Simulation summary

monoclinic Ir$_{2}$PtTiSi$_{4}$ (Pm), at 10 GPa by LDA → near-Fermi-level density of states (DOS, window half-width ≈ 0.2 eV) 0.422 states/eV per atom
cubic nickel (Ni) (Im$\bar{3}$m) by revPBE → near-Fermi-level density of states (DOS, window half-width ≈ 0.2 eV) 1.597 states/eV per atom, average v$_{F}$ 2.787 10⁵ m/s, spin polarization P close to the Fermi level -59.82 %, highest spin moment of any atom 0.561 Bohr magnetons [experimental value: Ni (Fm-3m): ordered moment = 0.62 μB (for Ni, neutron scattering)]
orthorhombic platinum monosilicide (Pnma), shear strain of +1.5% between the [001] and [100] directions by PBE → near-Fermi-level density of states (DOS, window half-width ≈ 0.2 eV) 0.235 states/eV per atom, strain energy per atom 0.963 meV per atom, shear component of the stress tensor 1.345 GPa
fcc copper by PBEsol → near-Fermi-level density of states (DOS, window half-width ≈ 0.2 eV) 0.299 states/eV per atom, average v$_{F}$ 10.86 10⁵ m/s, Hill-averaged shear modulus G$_{H}$ 61.23 GPa, polycrystalline Young's modulus (Hill) 164.3 GPa, elastic stiffness coefficient c$_{11}$ 214.5 GPa, elastic stiffness coefficient c$_{12}$ 151.9 GPa [experimental value: shear modulus = 46 GPa (fcc), Young's modulus = 130 GPa (fcc, 298 K), C11 = 168 GPa (fcc, single crystal, 298 K), C12 = 123 GPa (fcc, single crystal, 298 K)]
InBP2 (P-4m2), +3% biaxial strain in the (001) plane by PBEsol → near-Fermi-level density of states (DOS, window half-width ≈ 0.2 eV) 0.096 states/eV per atom, strain energy per atom 15.25 meV per atom, mean biaxial stress (tension positive) 4.608 GPa
NiAs-type BiRh (P6$_{3}$/mmc) by LDA → near-Fermi-level density of states (DOS, window half-width ≈ 0.2 eV) 0.588 states/eV per atom, average v$_{F}$ 6.444 10⁵ m/s
trigonal NiPt$_{4}$Ge$_{5}$ (P3m1) by revTPSS → near-Fermi-level density of states (DOS, window half-width ≈ 0.2 eV) 0.443 states/eV per atom
NiAs-type chromium(II) telluride, +2.4% isotropic strain within the (11$\bar{2}$0) plane by BLYP → near-Fermi-level density of states (DOS, window half-width ≈ 0.2 eV) 0.716 states/eV per atom, spin polarization P close to the Fermi level 34.51 %, highest spin moment of any atom 3.390 Bohr magnetons [experimental value: unstrained CrTe (NiAs type, P63/mmc): ordered moment = 2.45 μB (for Cr)]